DFT results

Ca2Zn2As3 in P-1, neutral Ca vacancy (6-fold site), 28-atom cell, from the pure elements | r²SCAN+D3(BJ)-ATM | E_f: 4.05 eV
KCdSbCl₆(11-20) surface in P312, no. 149, 13.7 Å film | N12-SX | ionization potential: 7.14 eV
ordered K₂.₅Li₀.₅As in R-3m, no. 166 | PBEsol | average volume per atom: 31.8 A^3/atom
FrK₂As in Fm-3m, no. 225 | r²SCAN+D4 | formation energy per atom: -0.40 eV per atom
RbKCuAs in P2₁/m, no. 11, Cs_Rb center, 1 in 8 | N12-SX | computed widest band gap in the vicinity of the Fermi level: 1.718 eV | computed electronic gap between occupied and empty levels: 1.718 eV
Be2Sn2P3As in C2, Ga substituting for Sn, 1 in 8 | r2SCAN | length of lattice vector a: 12.20 Å | b: 5.431 Å | cell parameter along the c axis: 5.418 Å | mean distance between the dopant and its 4 nearest neighbours: 2.405 Å | per-atom volume change ΔV/V0: -1.658 %
Ru₂IrCo₂ in R3m, no. 160, Au_Co center (next to 6 Co and 6 Ru), 12.5% Au | PBEsol | length of lattice vector a: 2.637 Å | cell parameter along the c axis: 31.76 Å | mean distance between the dopant and its 12 nearest neighbours: 2.658 Å | per-atom volume change ΔV/V0: 2.663 %
Ce₂Ni₂Sn in Immm, no. 71 | PET-OMat-S (machine-learned potential) | formation energy per atom: -0.52 eV per atom
InGaSe3 in P21/m | GAM | CBM effective mass: 0.12 m_0
orthorhombic gadolinium chromite | MACE-MPA-0+D3(BJ) (machine-learned potential) (remark: not the ground state) | average volume per atom: 11.4 A^3/atom; vs expt.: volume 11.13 Å³/atom (diffraction)
Hf4SnAsN2 in P-6m2, W substituting for Hf (site 2 of 2), 1 in 16 | N12 | electronic density of states near the Fermi level (within about 0.4 eV): 0.384 states/eV per atom
NbW₂Mo₃(010) surface in Cmmm, no. 65, 19.0 Å film | vdW-DF2 | computed bandgap: 0.00 eV
In₂AlN₃ in I-4m2, no. 119 | HSE12 | computed direct band gap: 1.934 eV
LaAuAsH(11-20) surface in P3m1, no. 156, 6.5 Å film | PBEsol | EA: 3.93 eV
MnIr₄Ga₃ in I4/mmm, no. 139, Cᵢ[0] center, 32-atom cell | PBEsol | electronic density of states near the Fermi level (within about 0.4 eV): 0.384 states/eV per atom | spin polarisation of the electronic states near the Fermi level: 40.04 % | total magnetization of the cell: 15.72 μB | largest on-site spin moment: 3.388 μB
ZrTiSe3Te in Pm, neutral Te-on-Ti antisite (next to 6 Se), 24-atom cell | rVV10 | electronic density of states near the Fermi level (within about 0.4 eV): 0.311 states/eV per atom
Pd₇Ni₅(100) surface in C2/m, no. 12, 5.4 Å film | MACE-MPA-0 (machine-learned potential) | surface energy γ: 1.58 J m⁻²
Ni₃ZnSi₂ in P6/mmm, no. 191, v_Zn[0] center, 36-atom cell, from the pure elements | AM05 (remark: doubtful: it includes the strain energy of another functional's geometry) | E_f: 1.98 eV
Ca₂VO₄, thin film exposing the (010) face, about 14 Å thick (on the ordered crystal's own axes) | HSE12s | ionization potential: 5.17 eV
SrMg3SnN4 in Cm, neutral Mg vacancy (site 3 of 3), 27-atom cell, from the pure elements | PBEsol+D3(BJ) (remark: doubtful: it includes the strain energy of another functional's geometry) | E_f: 6.29 eV
Ni₆Ge₂Si(10-10) surface in P-62m, no. 189, 22.2 Å film | HSE06 (remark: doubtful: it includes the strain energy of another functional's geometry) | surface energy γ: 1.95 J m⁻²
AuAg₈In₃ in P3m1, no. 156, Ni_Ag center (site 7 of 8), 1 in 32 | HSE06 | electronic density of states near the Fermi level (within about 0.4 eV): 0.249 states/eV per atom
tetragonal silicon disulfide in I-42d, no. 122, Mo_Si center, 1 in 8 | HSE06 | computed widest band gap in the vicinity of the Fermi level: 1.419 eV | computed electronic gap between occupied and empty levels: 1.189 eV
Pt2Te3 in C2/m, W substituting for Pt (next to 3 Pt and 3 Te), 1 in 12 | r2SCAN | electronic density of states near the Fermi level (within about 0.4 eV): 0.320 states/eV per atom